First-principles data

TaW3Si8 (tantalum tungsten silicide) (space group Cmmm) by TPSS (remark: doubtful: the k-mesh, or the interpolation on it, may be too coarse) → D(E) averaged from about 0.4 eV below to about 0.4 eV above E_F 0.231 states/eV per atom
BaGeZr2O6 (space group Pmm2) by GGA-PBE → theoretical bandgap 3.2 eV
2H-zinc(II) sulfide, -3.6% (11-20) biaxial strain, out-of-plane dimension fixed by HSE06@PBE → theoretical bandgap 3.6 eV [experimental value: unstrained ZnS (2H, P63mc): band gap 3.91 eV (2 K, gap at Gamma)]
Mg2CdZnO4 (magnesium cadmium zinc oxide) (space group P4/mmm) by GGA-PBE → theoretical bandgap 0.2 eV
Ti2ZrSnO8 (space group I-4) by GGA-PBEsol (remark: doubtful) → directional harmonic mean hole mass ⟨1/m_h*⟩⁻¹ 2.795 m_0
Sn2GeSiO8 (space group Cmm2), (001)-plane biaxial strain: +1% by GGA-PBE → volume 11 A^3/atom
BN, sheet, +1.6% biaxial strain in its plane by Tersoff (force field) → frequency of the lowest Γ-point optical mode (negative values denote imaginary frequencies) 891.5 cm^-1
MoWS2Te2, ultrathin sheet, in-plane strain: +4.8%, biaxial by HSE06@PBE → CBM depth below vacuum 4.2 eV
Ga3AlN4 (gallium aluminum nitride) (space group P3m1), (0001)-plane biaxial strain: -0.5% by DFT-LDA → volume 11 A^3/atom
GST225 (space group P1), P1 configuration, 44% heteroatomic pairs by GGA-PBE → formation energy -0.1 eV/atom [experimental value: Ge2Sb2Te5 (layered tetradymite-like, P-3m1): formation enthalpy -96.16 kJ/mol (298 K, silver-saturated, extrapolated from 455-505 K, EMF of galvanic cells)]
TaVO4 (tantalum vanadium oxide) (space group Cmmm) by r2SCAN+rVV10 (remark: doubtful: it includes the strain energy of another functional's geometry) → formation energy -3.0 eV/atom
O3-ScNaO2 (space group R-3m), (0001)-plane biaxial strain: +3% by GGA-PBEsol → elastic strain energy 19.50 meV per atom, direction-averaged in-plane stress σ_ip (positive for tension) 8.816 GPa
alpha-lithium metagallate by SevenNet-0 (machine-learned potential) → volume 9 A^3/atom [experimental value: LiGaO2 (Pna21): volume 10.75 Å³/atom (diffraction)]
WSSe, ultrathin sheet by DFT-LDA → directional harmonic mean hole mass ⟨1/m_h*⟩⁻¹ 0.436 m_0
intermetallic MnCoNi6 (space group P4/mmm) by DFT-LDA → D(E) averaged from about 0.2 eV below to about 0.2 eV above E_F 1.276 states/eV per atom, spin polarization ratio near the Fermi energy -55.24 %, largest single-site spin moment (m_max) 3.159 μB
CoNiO2 (cobalt nickel oxide) (space group R-3m), (11-20)-plane biaxial strain: +2.4% by SevenNet-l3i5 (machine-learned potential) (remark: doubtful: it relaxed to a cell whose proportions differ from the given one's by over 8%) → volume 10 A^3/atom
intermetallic CuNi3Al4 (space group P4/mmm) by SevenNet-0 (machine-learned potential) → Hill-averaged shear modulus G_H 32.91 GPa, isotropic Young's modulus in the Voigt–Reuss–Hill (VRH) scheme 91.59 GPa, C11 174.2 GPa, C12 131.2 GPa, C13 124.1 GPa, C33 161.4 GPa
HfSTe, sheet, +2.4% biaxial strain in its plane by GGA-PBEsol → elastic strain energy 9.617 meV per atom, mean normal membrane stress (tension positive) 1.655 N/m, D(E) averaged from about 0.2 eV below to about 0.2 eV above E_F 0.140 states/eV per atom
intermetallic IrRh2Sn (space group I4/mmm), uniaxial [001] strain of +2.4% by MACE-MPA-0 (machine-learned potential) → volume 15 A^3/atom
MoWN2 (molybdenum tungsten nitride) (space group P-6m2), (0001)-plane biaxial strain: +2% by revTPSS → theoretical bandgap 0.0 eV
Bi2S2ICl (space group Pmn21) by HSE06@PBE → theoretical minimum direct band gap 2.751 eV
dilithium manganese silicate (space group Fmm2), (100)-plane biaxial strain: -1% by GGA-PBE → largest single-site spin moment (m_max) 4.743 μB
polar orthorhombic zirconium oxide by HSE06@PBE → theoretical bandgap 5.9 eV [experimental value: ZrO2 (P21/c): band gap 5.5 eV]
ZrTaV2Si4 (space group Pmmm) by GGA-PBE → D(E) averaged from about 0.2 eV below to about 0.2 eV above E_F 0.614 states/eV per atom
HfPtSi4 (hafnium platinum silicide) (space group Amm2), at p = 4 GPa by r2SCAN+SOC → D(E) averaged from about 0.2 eV below to about 0.2 eV above E_F 0.416 states/eV per atom
TiV4C3 (space group P63/mmc), at 5 GPa by PET-OMat-S (machine-learned potential) → volume 11 A^3/atom
WHfO4 (space group Cmmm), at 8 GPa by GGA-PBEsol → D(E) averaged from about 0.2 eV below to about 0.2 eV above E_F 0.672 states/eV per atom
titanium orthosilicate (space group Cmmm), (001)-plane biaxial strain: -1% by DFT-LDA → directional harmonic mean hole mass ⟨1/m_h*⟩⁻¹ 1.547 m_0, elastic strain energy 2.753 meV per atom, direction-averaged in-plane stress σ_ip (positive for tension) -5.099 GPa
Nb2Ta2CN3 (space group P-6m2) by GGA-PBE → unit-cell edge length a 3.099 Å, c-axis lattice parameter 10.67 Å, theoretical density 11.26 g/cm³, average distance from each atom to its closest neighbor 2.211 Å
MgSnSe2 (space group P4/mmm) by GGA-PBE → C33 118.0 GPa, C44 21.59 GPa, VRH Poisson's ratio 0.260, speed of sound (longitudinal, polycrystalline) 4.286 km/s, aggregate shear-wave velocity V_S 2.441 km/s, Debye temperature (elastic) 277.1 K
tetragonal lead titanium oxide (space group P4mm), (001)-plane biaxial strain: +2.4% by GW (G₀W₀@LDA) → theoretical minimum direct band gap 3.231 eV
GePb4C4Sn (space group Imm2) by GGA-PBEsol → D(E) averaged from about 0.2 eV below to about 0.2 eV above E_F 0.158 states/eV per atom